DFT results

Within r²SCAN, LiSr2GaGe2 (#69) is found to have a volume of 25 Å³ per atom.
Within r²SCAN, matteuccite (NaHSO4·H2O) is found to have a volume of 11 Å³ per atom. As measured, it has a volume of 10.83 Å³/atom (diffraction).